{"formula": "rutile TiO2 with 1 Be for Ti and 1 O vacancy in 12 formula units", "case": "lowest arrangement found, stress-free, space group P1, the ideal rutile cell's axes a ≤ b", "xc": "GGA-PBEsol", "remark": "the same calculation in r2SCAN+rVV10 missed its lab check; the cell is polar, so this may be a frozen ferroelectric's response; undoped rutile TiO2 comes out much too soft", "soft-mode frequency along the a axis [cm⁻¹]": 79, "soft-mode frequency ωs in the b direction [cm⁻¹]": 82, "soft TO mode frequency for E ∥ c [cm⁻¹]": 33, "fraction of the a-axis ionic permittivity due to the soft mode": 0.27, "ratio of the soft-mode dielectric strength to the ionic permittivity along b": 0.25, "soft-mode fraction of the ionic dielectric constant along c": 0.29}
{"formula": "Cu at the Σ3 (112)[1-10] symmetric tilt grain boundary in bcc Mo", "case": "substituting for Mo 1.4 Å from the boundary plane, one solute atom per 0.73 nm²", "xc": "r²SCAN", "remark": "this method missed its lab check", "E_seg vs. substitutional solute in bulk Mo (E_seg < 0: segregation favored) [eV]": -0.32}
{"formula": "TaSi2", "sg": "P6222", "xc": "r²SCAN", "compression modulus [GPa]": 196, "measured": "bulk modulus = 192.5 GPa (295 K, resonant ultrasound spectroscopy)"}
{"formula": "a-Al2O3 (7.2 OH/nm²)", "case": "MoO2Cl2 adsorbed on a full inhibitor layer of methanesulfonic acid (bound by MeSO3H + OH* → CH3SO3* + H2O; 3.6 per nm²), less one molecule per cell,, supercell area of 1.11 nm²", "xc": "r2SCAN+rVV10", "remark": "not checked against measurements; includes a rearrangement of the surface; one patch of a glass that a learned potential made; the slab has a lower form", "E_ads of the molecule (negative = bound) [eV]": -1.29}
{"formula": "interstitial H in amorphous InGaZnO4 of low density (4.75 g/cm³)", "case": "168-atom sample no. 8", "xc": "r2SCAN + transition-state theory", "remark": "a learned potential made the glass; the activation energy is too high, to judge by measurements", "effective activation energy of defect diffusion, charge state +1, 100 to 400 °C [eV]": 1.70, "Arrhenius pre-exponential of the diffusivity as log10(D0 in cm²/s), q = +1, T = 100–400 °C": -2.0}
{"formula": "a-InGaZnO (In:Ga:Zn = 1:2:1)", "case": "O atom (bonded to 1 In, 1 Ga and 2 Zn at 1.92 to 2.41 Å), melt-quench model no. 4, without defects", "xc": "HSE06 on r2SCAN geometries", "remark": "such values missed their lab check; a learned potential made the glass", "C_Q (e²qQ/h) of ¹⁷O [MHz]": 1.98}
{"formula": "tetragonal (P42/nmc) HfO2 co-doped with 3.12 at.% La and 3.12 at.% Nb (cation basis)", "case": "0 GPa, Hf30LaNbO64 quasirandom supercell, single configuration", "xc": "r2SCAN+rVV10", "remark": "the tetragonal cell is distorted, and is tetragonal only on average", "mean Bader charge on La atoms [e]": 2.15, "mean Bader charge on Hf atoms [e]": 2.74, "mean Bader charge on Nb atoms [e]": 2.84, "mean Bader charge on O atoms [e]": -1.36}
{"formula": "β-Si3N4(0001) slab carrying 6.0 OH and 6.0 NH surface groups per nm²", "case": "tricarbonyl(trimethylenemethane)ruthenium adsorbed on a full inhibitor layer of (dimethylamino)trimethylsilane (bound by SiMe3(NMe2) + H* → SiC3H9* + C2H7N; 2.0 per nm²), supercell area of 1.50 nm²", "xc": "ωB97M-V//r2SCAN+rVV10", "remark": "not checked against measurements; the slab has a lower form", "E_ads of the molecule (negative = bound) [eV]": -0.48}
{"formula": "one N atom replacing one O atom in amorphous In-Ga-Zn oxide (In:Ga:Zn atomic ratio 2:3:1)", "case": "O position, pre-defect bond distances (Å): 1.91 (Ga), 1.95 (Zn), 1.98 (Zn), 2.20 (In)", "xc": "r²SCAN", "remark": "a learned potential made the glass; not checked against measurements, and a related check on crystals missed; the RPA puts such levels lower in energy; one site in one model; includes a lasting rearrangement of the glass", "(+/-) defect level below the bottom of the conduction band [eV]": 0.88}
{"formula": "missing oxygen atom in amorphous In-Ga oxide with an In-to-Ga atomic ratio of 1:2", "case": "N = 180 atoms, sample 6, EF − E_CBM = 0, with respect to ½O2", "xc": "HISS", "remark": "a learned potential made the glass; not checked against measurements", "formation energy of the most favorable site in the +2 charge state [eV]": 3.74, "formation energy of the most favorable site in the 0 charge state [eV]": 3.07}
{"formula": "anatase TiO2 with 2 Al for Ti and 2 F for O in 8 formula units", "case": "lowest arrangement found, stress-free, space group P2221, the ideal anatase cell's axes a ≤ b", "xc": "PBEsol on r2SCAN+rVV10 geometries", "remark": "not checked against measurements", "average Born effective charge of O along the a axis [e]": -2.96, "mean Born charge of oxygen in the b direction [e]": -2.96, "average Born effective charge of O along the c axis [e]": -2.28, "average Born effective charge of F along the a axis [e]": -1.25, "mean Born charge of fluorine in the b direction [e]": -1.25, "average Born effective charge of F along the c axis [e]": -1.81}
{"formula": "an adlayer of CH on Si-terminated C49-TiSi2(021) (axes a < c < b)", "case": "1.36 nm² cell", "xc": "rev-vdW-DF2", "remark": "not checked against measurements", "integral formation energy per adsorbate at 0.7 nm⁻², CH4(g)/H2(g) references [eV]": 0.67, "integral formation energy per adsorbate at 2.2 nm⁻², CH4(g)/H2(g) references [eV]": 0.61, "integral formation energy per adsorbate at 3.7 nm⁻², CH4(g)/H2(g) references [eV]": 0.60, "integral formation energy per adsorbate at 4.4 nm⁻², CH4(g)/H2(g) references [eV]": 0.78, "integral formation energy per adsorbate at 5.9 nm⁻², CH4(g)/H2(g) references [eV]": 1.04, "integral formation energy per adsorbate at 7.4 nm⁻², CH4(g)/H2(g) references [eV]": 1.23}
{"formula": "a-InGaZnO (In:Ga:Zn = 4:1:1)", "case": "O atom (bonded to 2 In and 1 Ga; 3.23 Å from the defect) at interstitial H (charge -1; as H on metal; nearest metals In at 1.9 Å, In at 2.2 Å, In at 2.5 Å, In at 2.6 Å and Zn at 3.2 Å)", "xc": "r²SCAN", "remark": "not checked against measurements; a learned potential made the glass; usually not the lowest form at this charge; includes a lasting rearrangement of the glass; without the cell's charged background, about 0.2 eV higher per unit of positive charge; with the core hole its sign may differ", "O 1s binding energy shift in the initial-state approximation, relative to the O mean in the pristine film [eV]": -0.04, "O 1s binding energy shift in the initial-state approximation, relative to the same atom without the defect [eV]": 0.01}
{"formula": "transition state in the aqueous cleavage of the Ti-N bond of Ti(NH2)3-NHTi(NH2)3 (a cluster model of a nitrogen-rich nitride of Ti) by HO2⁻ (keeping its O-O bond)", "case": "3 further explicit waters, etchant at 1 mol/L, direct path with no adduct; at this point: Ti-O forms and Ti-N breaks", "xc": "B3LYP-D4/C-PCM", "Ti–N distance to the leaving group [Å]": 2.826, "imaginary frequency (absolute value) [cm⁻¹]": 144, "incipient Ti–O bond length [Å]": 1.980, "∠(forming bond, bond to LG) [deg]": 69}
{"formula": "SiMe3Cl adsorbed on GaN(0001), with NH2 on three in four of the top Ga atoms and NH3 on the rest", "case": "molecular adsorption, coverage 0.95 nm⁻²", "xc": "ωB97M-V//r2SCAN+rVV10", "remark": "not checked against measurements; the slab has an unscreened polarization field", "binding energy to the surface (negative if bound) [eV]": -0.47}
{"formula": "diamond cubic silicon", "case": "substitutional Pd atom, charge -1, spin 1/2, about C1 symmetry, nucleus: Si with 4 Si at 2.35 to 2.36 Å, 5.97 Å from the atom with the most spin", "xc": "HSE", "remark": "not the lowest state that a search found; the ground state is unsure; the isotropic part lacks core polarization", "²⁹Si HFC Axx (principal value of smallest magnitude) [MHz]": -27.3, "²⁹Si hyperfine parameter A2 (principal values ordered by magnitude) [MHz]": -28.0, "silicon-29 hyperfine interaction along the principal axis of strongest coupling [MHz]": -40.4}
{"formula": "a-InGaZnO (In:Ga:Zn = 4:2:3)", "case": "O atom (bonded to 1 In and 2 Ga; 2.58 Å from the defect) at interstitial H (charge +1; as a hydroxyl; nearest metals Ga at 2.5 Å, In at 2.5 Å, In at 2.6 Å, Ga at 2.7 Å and In at 2.8 Å)", "xc": "r²SCAN", "remark": "not checked against measurements; a learned potential made the glass; without the cell's charged background, about 0.2 eV higher per unit of positive charge; with the core hole its sign may differ", "O 1s binding energy shift in the initial-state approximation, relative to the O mean in the pristine film [eV]": -0.02, "O 1s binding energy shift in the initial-state approximation, relative to the same atom without the defect [eV]": 0.05}
{"formula": "an isolated pair of neutral Si and Y atoms", "case": "lowest electronic state found, head-on collision, by centre-of-mass energy", "xc": "scalar-relativistic r2SCAN", "remark": "not checked against measurements", "minimum interatomic separation R_min in a collision at 1000 eV [Å]": 0.516, "minimum interatomic separation R_min in a collision at 3000 eV [Å]": 0.3404}
{"formula": "shorted SrMoO3(001)/KNbO3(001)/SrMoO3(001) MFM stack (tetragonal P4mm ferroelectric, SrO electrode termination)", "case": "film: 17 cation layers, termination: NbO2, electrodes: SrMoO3 (cubic perovskite) strained to the film, model: abrupt single-domain", "xc": "r2SCAN+rVV10", "remark": "not checked against measurements; sensitive to the k-mesh; carriers spilled into the film in r2SCAN+rVV10, so barriers and fields reflect a pinned band edge, not the interface; rough, as the potential in the film isn't linear", "electric displacement field at the center of the film [μC/cm²]": 10.4}
{"formula": "a-InGaZnO (In:Ga:Zn = 10:1:1)", "case": "Zn atom (bonded to 4 O at 1.93 to 2.01 Å), melt-quench model no. 4, without defects", "xc": "HSE06 on r2SCAN geometries", "remark": "such values missed their lab check; a learned potential made the glass", "⁶⁷Zn quadrupole coupling constant (C_Q) [MHz]": 26.3}
{"formula": "CH3 adsorbed on Al-terminated Al3Ti(110)", "xc": "r2SCAN+rVV10//rev-vdW-DF2", "remark": "the same calculation in rev-vdW-DF2 missed its lab check on binding energies", "Gibbs free energy change on adsorption (harmonic) at 200 °C and 10 Pa [eV]": -0.63, "Gibbs free energy change on adsorption (harmonic) at 300 °C and 10 Pa [eV]": -0.41, "Gibbs free energy change on adsorption (harmonic) at 400 °C and 10 Pa [eV]": -0.20}
{"formula": "gaseous SiH3(NHtBu)", "case": "name: (tert-butylamino)silane", "xc": "CCSD(T)//ωB97X-D3(BJ)", "remark": "not checked against measurements", "vertical IP [eV]": 8.89, "adiabatic ionization energy [eV]": 8.41}
{"formula": "organosilicate glass (SiCOH) with CH3/Si = 1 (Si22C22O33H66 model)", "case": "reaction Si-O + H2O → Si-OH + H-O of one molecule with one Si-O bond, at one 1.65 Å bond picked for a low transition state and for a low product, with the attacked Si bonded to 3 O and 1 C, and the leaving O to 2 Si at an angle of 128° to the bond, in the product", "xc": "r2SCAN+rVV10", "remark": "the glass is a bond-switching model", "r(Si_attacked–O_leaving) [Å]": 3.66, "distance between the attacked Si and the O of the molecule [Å]": 1.65, "separation between the incoming molecule's O and the transferred H [Å]": 1.79, "d(O_leaving–H_transferred) [Å]": 0.98}
{"formula": "gas-phase EI fragmentation pathway WHF3 + e⁻ → WHF2 + F⁺ + 2e⁻", "xc": "ωB97M-V//ωB97X-D3(BJ)", "remark": "not checked against measurements; a ground state's spin is unsure", "thermodynamic threshold (T = 0 K) [eV]": 23.03}
{"formula": "amorphous In-Ga-Zn oxide (In:Ga:Zn = 3:1:1)", "case": "In atom (with a share of the trapped electrons; neighbours O at 2.12, 2.23, 2.25 and 2.28 Å; H at 2.03 Å; nearest metal Ga at 2.76 Å; 1.98 Å from the defect) at an O vacancy holding one H (charge -1; as H on metal; the missing O was bonded to 3 In and 1 Ga; nearest metals Ga at 1.4 Å, In at 2.0 Å, In at 2.5 Å, In at 3.6 Å and Ga at 3.9 Å)", "xc": "HSE06 on r2SCAN geometries", "remark": "such values missed their lab check, which had only other elements; a learned potential made the glass; metals trap two of the electrons, and in HSE06 such forms are almost never as stable as charge +1", "C_Q(¹¹⁵In) [MHz]": 230, "electric field gradient asymmetry parameter": 0.52}
{"formula": "gaseous TiCl(NMe2)", "case": "name: chloro(dimethylamido)titanium", "xc": "r2SCAN-D4//ωB97X-D3(BJ)", "remark": "not checked against measurements; a ground state's spin is unsure", "EA (adiabatic) [eV]": 0.53, "VDE of the anion [eV]": 0.62}
{"formula": "[Ni(NH2OH)3(H2O)3]²⁺(aq)", "case": "octahedral, triplet, ligand bound by 3 amine N, protonated at O on N ×3; ligand, in any protonation state: hydroxylamine", "xc": "ωB97M-V/SMD//B3LYP-D4 with 12 explicit outer waters", "total IAO charge on the outer water molecules [e]": 0.28}
{"formula": "Al3Sc", "sg": "Pm-3m", "case": "Si on Al's site at the antiphase boundary on (111), with a shift of 1/2[1-10], relative to its site in the bulk", "xc": "RPBE on rescaled r2SCAN geometries (VASP)", "remark": "not checked against measurements", "relative energy of the site adjacent to 8 Al and 4 Sc atoms at a distance of 1.1 Å from the middle of the fault [eV]": -0.127, "relative energy of the site adjacent to 9 Al and 3 Sc atoms at a distance of 1.1 Å from the middle of the fault [eV]": -0.053}
{"formula": "Ca-doped antipolar orthorhombic Pbca ZrO2 with 3.12% Ca on the cation sites and 1.56% charge-compensating O vacancies on the O sites", "case": "Zr31CaO63 SQS supercell, one configuration, matched to the polar phase's (111) plane at -3% biaxial strain, own lowest-energy orientation", "xc": "HSE06 on r2SCAN+rVV10 geometries", "remark": "not checked against measurements", "computed band gap (counting any defect levels) [eV]": 5.28}
{"formula": "the second transition state in the aqueous cleavage of the Si-N bond of SiCl(OH)2-NHSiH3 (a cluster model of nitride with leftover Cl) by water", "case": "3 further explicit waters, in pure water, associative path; at this point: H transfer", "xc": "B3LYP-D4/C-PCM", "Si–N distance to the leaving group [Å]": 1.722, "imaginary frequency (absolute value) [cm⁻¹]": 366}
{"formula": "SiHN(C(CH3)(NCH3))(CH3) adsorbed on Ir(111)", "xc": "r2SCAN+rVV10//rev-vdW-DF2", "remark": "the same calculation in rev-vdW-DF2 missed its lab check", "ΔE_form (ref. CH4(g), NH3(g), SiH4(g), H2(g)) [eV]": 0.93}
{"formula": "Al(CH2CHCH2)I adsorbed on the Al/Ir-terminated IrAl(110) surface", "xc": "rev-vdW-DF2", "q_Bader(ads) [e]": 0.50, "ΔΦ_ads at an area of 1.02 nm² per adsorbate [eV]": -0.10, "maximum harmonic vibrational wavenumber of the adsorbate [cm⁻¹]": 3070}